Calculated properties

H2HgSnO4 (space group Pmc21), under biaxial strain of -1% in the (001) plane
functional: r²SCAN
strain energy per atom: 1.341 meV/atom
mean biaxial stress (tension positive): -1.641 GPa

body-centered cubic molybdenum
functional: revPBE
V/N: 16 Å³ per atom
measured: volume 15.57 Å³/atom (diffraction)

InLi2PTe (space group P4/mmm)
functional: r²SCAN
DOS near EF (about ±0.2 eV): 0.238 states/eV per atom

monoclinic caustic soda (space group P21/m), under biaxial strain of +2% in the (001) plane
functional: PBEsol
remark: without LO-TO splitting
ω_max(Γ): 3671 cm-1

ordered Sn0.2Si0.8C (space group I-4m2), under biaxial strain of +3% in the (100) plane
functional: PBEsol
V/N: 12 Å³ per atom

InGa2AlO6 (space group R3), +1% uniaxial strain along [0001]
functional: PBEsol
strain energy per atom: 0.708 meV/atom
σ (uniaxial, tension positive): 2.537 GPa

GaAlPSb (space group P3m1), +2.25% shear strain between [1-100] and [0001]
functional: MACE-MPA-0 (machine-learned potential)
lowest ω_opt(Γ) (< 0 if imaginary): 65.06 cm-1

AlSc2YN4 (space group C2)
functional: LAK
remark: doubtful: it includes the strain energy of another functional's geometry
formation energy per atom: -1.7 eV atom⁻¹

NbHf2Sc (space group Pmm2), under biaxial strain of -2% in the (001) plane
functional: PBEsol
lattice constant a: 3.017 Å
lattice constant b: 4.830 Å
cell parameter along the c axis: 5.590 Å
density: 10.09 g/cm3
mean nearest-neighbour (NN) spacing: 2.950 Å
shortest center-to-vertex distance in the Nb coordination polyhedron: 2.916 Å

CdHgTe2 (space group Cm), Cm order with 39% unlike pairs
functional: PBEsol
calculated bandgap energy: 0.0 eV

B2 YIn (space group Pm-3m)
functional: PBEsol
V/N: 25 Å³ per atom
measured: volume 27.65 Å³/atom (diffraction)

MgSnCdO3 (space group Pmm2)
functional: HSE06@PBE
calculated bandgap energy: 1.2 eV

BaK2GeO4 (space group I-4), 12 GPa
functional: WC
V/N: 16 Å³ per atom

Ge2Au2Te5 (space group P-3m1), P-3m1 chemical order, 0% hetero-pairs
functional: PBE
remark: doubtful: it includes the strain energy of another functional's geometry
formation energy per atom: 0.0 eV atom⁻¹

Rb2GeS3 (space group C2/m), under biaxial strain of +3% in the (001) plane
functional: HSE06@PBE
calculated bandgap energy: 3.4 eV

CeSb (space group Fm-3m), -2% biaxial strain in the (001) plane
functional: PBEsol
density: 7.391 g/cm3
mean nearest-neighbour (NN) spacing: 3.065 Å
shortest center-to-vertex distance in the Ce coordination polyhedron: 3.065 Å
distance from Ce to its farthest first-shell neighbor: 3.131 Å
lattice strain perpendicular to the (001) planes: 0.080 %

In2Ga2SbBi3 (space group Pm)
functional: PBE
remark: doubtful: the k-mesh, or the interpolation on it, may be too coarse
DOS near EF (about ±0.2 eV): 0.251 states/eV per atom

TiSiC2 (space group P63mc)
functional: PBE
orientationally averaged effective hole mass (harmonic average): 0.688 m₀

NiFe11 (space group P-6m2)
functional: PET-OMat-S (machine-learned potential)
elastic stiffness c44: 103.2 GPa

Mo3NbN4 (space group C2/m), (010) in-plane biaxial strain of +1%, no out-of-plane cell relaxation
functional: PBE
DOS near EF (about ±0.4 eV): 0.460 states/eV per atom
strain energy per atom: 5.295 meV/atom
mean biaxial stress (tension positive): 8.060 GPa

Tl2TiF6 (space group P-3m1)
functional: PET-MAD-S 1.6 (machine-learned potential)
K0: 35 GPa

Si2N2O (disilicon dinitride oxide) (space group Cmc21), under uniaxial strain of -1.2% in the [100] direction
functional: PBE
electron effective mass m*: 0.47 m₀

cubic perovskite HgCsF3
functional: PBE
remark: without LO-TO splitting
ω_max(Γ): 320 cm-1

ringwoodite (dimagnesium silicate), +1.8% shear deformation between [001] and [110]
functional: PBEsol
electron effective mass m*: 0.38 m₀

Ba2CoTaO6 (space group P4/mmm)
functional: PBE
formation energy per atom: -2.5 eV atom⁻¹

ordered Mg0.5Hg0.5Te0.25Se0.75 (space group R3m)
functional: PET-OMat-S (machine-learned potential)
remark: without LO-TO splitting
ω_max(Γ): 295 cm-1

Ge2ZrSnO6 (space group R3m), 3 GPa
functional: LDA
V/N: 13 Å³ per atom

Mo3Ru3P2 (space group Pm)
functional: PBEsol
calculated bandgap energy: 0.0 eV

PdNiGeSi (space group P4mm), +1.6% biaxial strain in the (100) plane, other dimensions held
functional: PET-OMat-S (machine-learned potential)
strain energy per atom: 6.427 meV/atom
mean biaxial stress (tension positive): 4.444 GPa

ScAlO3 (space group R3c)
functional: r²SCAN
calculated min. direct gap: 5.332 eV

BaNiSe2 (space group R-3m), +2% biaxial strain in the (0001) plane
functional: SevenNet-l3i5 (machine-learned potential)
V/N: 25 Å³ per atom

CdZnCl4, sheet, +1.2% biaxial strain in its plane
functional: LDA
VBM depth below vacuum: 8.0 eV